Calculated properties

When a germanium-on-aluminum substitution (Ge_Al) in monoclinic Al₂GaCuRh₂Hf₃ (space group Cm, no. 8) (1 out of 6) is calculated with r2SCAN+SOC (remark: doubtful: the average over energy may be far from the value at the Fermi level itself, and can even change the other way), the N(E) within ~0.4 eV of EF is 0.322 states/eV per atom. When tetragonal Hg₃BeS₄ (space group I4̄2m, no. 121) is calculated with PBEsol, the computed minimum direct band gap is 0.434 eV. When a sheet of trigonal Nb₂Se₃ (space group P3m1, no. 156) (N = 3 layers) is calculated with rVV10, the energy of cleavage is 0.51 J/m2. We ran HSE06 on a neutral O vacancy (next to 3 Ga and 1 Zn) in MgZnGa4O8 (space group C2/m) (28-atom cell, from the pure elements) (remark: doubtful: it includes the strain energy of another functional's geometry) and found that its formation energy is 4.87 eV. When Rh substituting for Pb in tetragonal PbTiO3 (space group P4mm) (1 in 8) is calculated with HSEsol (remark: doubtful), the computed widest DOS gap near the Fermi level EF is 2.081 eV. Experiment gives RbMnP (P4/nmm) an ordered moment of 3.87 μB (powder, for Mn, 12.5 K, neutron diffraction). We ran PBEsol on RbMnP (space group P4/nmm) (remark: doubtful: the run may have ended in a false, metastable or unconverged electronic or spin state) and found that its N(E) within ~0.4 eV of EF is 0.780 states/eV per atom, its spin polarization near the Fermi level is -45.46 % and its maximum local spin moment is 1.622 Bohr magnetons. When a neutral Ge vacancy (site 3 of 11) in Ge11Si (space group Pm) (48-atom cell, Si-rich) is calculated with r²SCAN (remark: doubtful), the formation energy is 2.82 eV. When Ti substituting for Sb in SnSb2Te4 (space group R-3m) (1 in 8) is calculated with SevenNet-l3i5 (machine-learned potential) (remark: doubtful: it includes the strain energy of another functional's geometry), the substitution energy E_sub is -1.18 eV.